Computed values

| compound | space group | case | expt. | method | remark | result |
|---|---|---|---|---|---|---|
| Cl2 Co1 | #12 | - | Cl2 Co1 (CdI2 type): formation enthalpy = -78 kcal/mol | rev-vdW-DF2 | not the ground state | E_f -0.68 eV per atom |
| Ni1 Si1 | #59 | +2.4% strain along the [010] axis, no transverse cell relaxation | Ni1 Si1 (Pnma): highest zone-centre phonon = 398 cm⁻¹ (film, Raman scattering at room temperature) | PBEsol | without LO-TO splitting | highest Γ-point phonon frequency 405 cm-1 |
| wurtzite AlN | #186 | - | band gap = 6.2 eV (adamantine, 300 K) | r2SCAN | - | computed minimum direct energy gap 4.668 eV |
| SnZn4S3Se2 | R3m | - | - | PBEsol | - | theoretical density 4.649 g/cc; average nearest-neighbor distance ⟨dNN⟩ 2.397 angstrom; a-axis length 3.898 angstrom; lattice constant c 51.66 angstrom; average nearest-neighbor distance at the 4-coordinate Sn site 2.804 angstrom |
| Ge2 Sb2 Se2 Te3 | #8 | +3% equibiaxial strain in (001) | - | PBE | - | a-axis length 13.83 angstrom; lattice parameter b 6.243 angstrom; lattice constant c 9.367 angstrom; theoretical density 5.272 g/cc; average nearest-neighbor distance ⟨dNN⟩ 2.710 angstrom; shortest Ge nearest-neighbour distance 2.563 angstrom |
| Ge1 Si1 W1 | #8 | +3% strain along the [010] axis, no transverse cell relaxation | - | r2SCAN | - | average nearest-neighbor distance ⟨dNN⟩ 2.617 angstrom; shortest W nearest-neighbour distance 2.616 angstrom; maximum first-shell bond length around tungsten 2.729 angstrom |
| stage-1 EuC6 | - | - | - | PBEsol | doubtful | E_f -0.16 eV per atom |
| Ge5C3 | P-43m | - | - | PET-OMat-S (machine-learned potential) | - | frequency of the lowest Γ-point optical mode (negative values denote imaginary frequencies) 135.6 cm-1 |
| Cu1 La1 S2 | #14 | uniaxial [010] strain of -2% | - | PBE+U | - | computed bandgap energy 1.60 eV |
| ZrTiO4 | I-4m2 | +2% biaxial strain in the (001) plane, other dimensions held | - | PBE | - | effective mass of electrons 0.80 m₀ |
| ordered Sn0.5Si0.5O2 | #65 | +2.4% equibiaxial strain in (001) | - | LDA | - | volume 10.2 Å^3/atom |
| Cu4 In3 Sn1 | #25 | uniaxial [001] strain of +2.4% | - | MACE-MPA-0 (machine-learned potential) | - | volume 18.4 Å^3/atom |
| In1 Li1 S2 | #156 | - | - | PBE | - | frequency of the lowest Γ-point optical mode (negative values denote imaginary frequencies) 60.78 cm-1 |
| Al1 Au1 I4 | #166 | at a pressure of 1 GPa | - | r2SCAN+D3(BJ) | - | N(E) within ~0.2 eV of EF 0.768 states/eV per atom |
| BN | P-6m2 | +1.5% biaxial strain in the (0001) plane | BN (hexagonal (h-BN), P63/mmc): smallest direct gap = 6.45 eV (film, doped, 300 K, photocurrent excitation spectroscopy) | r2SCAN+rVV10 | - | computed minimum direct energy gap 4.958 eV |
| C8 Rb1 | #191 | +1.5% equibiaxial strain in (0001) | - | PBE | doubtful | lattice constant c 5.726 angstrom |
| Ca1 Fe2 Te4 | #74 | - | - | PBE | - | N(E) within ~0.4 eV of EF 1.001 states/eV per atom; maximum spin magnetic moment on a single atom 1.947 μ_B |
| In1 Na1 Te2 | #140 | at a pressure of 2 GPa | - | GLLB-SC | - | computed bandgap energy 1.35 eV |
| orthorhombic NiGe | Pnma | +1.5% biaxial strain in the (001) plane | NiGe (Pnma): a = 5.4, b = 3.45, c = 5.85 Å (powder, X-ray diffraction, on the paper's own axes) | PBE | - | a-axis length 5.480 angstrom; lattice parameter b 3.536 angstrom; lattice constant c 5.748 angstrom; theoretical density 7.832 g/cc; average nearest-neighbor distance ⟨dNN⟩ 2.365 angstrom; shortest Ni nearest-neighbour distance 2.365 angstrom |
| cubic SrHfO3 | Pm-3m | - | - | r2SCAN | doubtful | mh* (harmonic average over directions) 1.288 m₀ |
| Al2 Bi1 La1 O6 | #155 | +1.5% equibiaxial strain in (0001) | - | PBE | - | a-axis length 5.494 angstrom; lattice constant c 13.05 angstrom; theoretical density 7.271 g/cc; average nearest-neighbor distance ⟨dNN⟩ 2.045 angstrom; shortest Al nearest-neighbour distance 1.939 angstrom; maximum first-shell bond length around aluminum 1.953 angstrom |
| C1 N2 Ti2 V1 | #5 | C2 ordered phase | - | PBEsol | - | E_f -1.43 eV per atom |
| Cd1 Hg1 Se1 Te1 | #123 | - | - | PBE | doubtful: it includes the strain energy of another functional's geometry | E_f -0.19 eV per atom |
| CuAu-ordered Ga0.5Al0.5As | - | +2% strain along the [001] axis, no transverse cell relaxation | - | LDA | - | computed bandgap energy 0.91 eV |